{"formula": "Cd2Zn3S3Se2", "sg": "R3m", "xc": "Stillinger-Weber (force field)", "Hill shear modulus [GPa]": 36.59, "VRH-averaged elastic modulus E [GPa]": 93.31, "elastic stiffness constant C11 [GPa]": 120.0, "elastic stiffness constant C12 [GPa]": 45.30, "elastic stiffness constant C13 [GPa]": 41.35, "elastic stiffness constant C33 [GPa]": 125.7}
{"formula": "rutile-type VF2", "case": "(001) face, 8.2 Å thick film", "xc": "PBE+U", "largest local magnetic moment (spin contribution) [μ_B]": 2.670}
{"formula": "BaIn4", "case": "(100) film, about 7 Å thick, with Li for the outermost In", "xc": "PBEsol", "workfunction [eV]": 2.8}
{"formula": "HfSnS4", "sg": "Imma", "case": "(110) face, 10.4 Å thick film", "xc": "PBE", "average nearest-neighbour interatomic distance [Å]": 2.466, "separation of the film's two opposite outermost atomic planes [Å]": 8.690, "closest atom–atom distance [Å]": 2.409}
{"formula": "wurtzite ZnSe", "sg": "P63mc", "case": "(11-20) surface, 8.0 Å film", "xc": "PBE+D3(BJ)", "ionization potential [eV]": 5.8, "experiment": "ZnSe (phase not stated): ionisation energy 6.82 eV (photothreshold)"}
{"formula": "WRu3O8", "sg": "P2/m", "xc": "PET-OMat-S (machine-learned potential)", "incompressibility [GPa]": 239}
{"formula": "PtAu", "sg": "P-6m2", "case": "Hg substituting for Au, 1 in 18", "xc": "PET-OMat-S (machine-learned potential)", "energy of substitution [eV]": 0.0}
{"formula": "AuPdZn2", "sg": "Fm-3m", "xc": "PBE", "formation energy per atom [eV per atom]": -0.4}
{"formula": "In2SbAsSeTe5", "sg": "Pm", "xc": "PBE+D3(BJ)", "density [g/cc]": 6.620, "average nearest-neighbour interatomic distance [Å]": 2.890, "a [Å]": 7.187, "b lattice parameter [Å]": 4.165, "c [Å]": 9.883, "β (conventional cell) [°]": 104.2}
{"formula": "NbSi2", "sg": "P3212", "case": "neutral Nb_Si, 27-site supercell", "xc": "r2SCAN", "mean density of states in a window of roughly ±0.4 eV centred on EF [states/eV per atom]": 0.326}
{"formula": "CaSi2", "case": "(11-20) film, about 8 Å thick, with Sr for the outermost Ca", "xc": "PBEsol", "average nearest-neighbour interatomic distance [Å]": 2.615, "geometric thickness (center to center of the outermost atoms) [Å]": 6.465, "nearest-neighbour separation between a substitutional atom and the host film [Å]": 3.232}
{"formula": "In3Ga3TeSe5", "sg": "Pm", "xc": "SevenNet-l3i5 (machine-learned potential)", "incompressibility [GPa]": 40}
{"formula": "Hf2ZrCN2", "sg": "P3m1", "case": "neutral Hf_Zr, 24-site supercell", "xc": "RPBE", "mean density of states in a window of roughly ±0.4 eV centred on EF [states/eV per atom]": 0.279}
{"formula": "Nb2AsP", "sg": "Imm2", "case": "Ge substituting for As, 11.1% Ge", "xc": "PBEsol", "a [Å]": 3.355, "b lattice parameter [Å]": 3.409, "c [Å]": 11.44, "⟨d⟩ from the doped site to its 6 NNs [Å]": 2.604, "per-atom volume change ΔV/V0 [%]": 0.051}
{"formula": "ZrMoTe4", "sg": "P21/m", "xc": "rVV10", "formation energy per atom [eV per atom]": -0.5}
{"formula": "FePt2Hg", "sg": "P4/mmm", "case": "(110) surface, 4.1 Å film", "xc": "SevenNet-0 (machine-learned potential)", "E_surf [J m⁻²]": 0.8}
{"formula": "CdSn2CuO4", "sg": "P4mm", "xc": "r2SCAN+D3(BJ)", "a [Å]": 3.850, "c [Å]": 7.813, "density [g/cc]": 6.846, "average nearest-neighbour interatomic distance [Å]": 2.101, "average nearest-neighbor distance around Cd (CN = 4) [Å]": 2.226}
{"formula": "Si", "xc": "r2SCAN", "theoretical band gap [eV]": 0.8, "experiment": "band gap 1.12 eV (diamond structure)"}
{"formula": "VMoN2", "sg": "P-6m2", "case": "neutral Vac_V, 32-site supercell", "xc": "LAK", "mean density of states in a window of roughly ±0.4 eV centred on EF [states/eV per atom]": 0.467}
{"formula": "AsSbCl3I3", "case": "two-dimensional crystal", "xc": "MS2", "remark": "doubtful", "ionization potential [eV]": 7.1}
{"formula": "gamma-InSe", "sg": "R3m", "case": "Hg substituting for In (site 2 of 2), 1 in 14", "xc": "PBE+D3(BJ)", "a [Å]": 4.046, "c [Å]": 24.49, "⟨d⟩ from the doped site to its 4 NNs [Å]": 2.726, "per-atom volume change ΔV/V0 [%]": -0.644}
{"formula": "VO2(R)", "xc": "PBE", "cell volume per atom [A^3/atom]": 10, "experiment": "volume 9.77 Å³/atom (diffraction)"}
{"formula": "Hf2MnCo", "sg": "P4/mmm", "case": "(110) face, 8.8 Å thick film", "xc": "LDA", "remark": "doubtful", "workfunction [eV]": 4.1}
{"formula": "La2Pd2Cd", "sg": "P4/mbm", "case": "neutral Pd_i, 30-atom cell, chemical potentials of the pure elements", "xc": "PBEsol", "energy of formation [eV]": 0.1}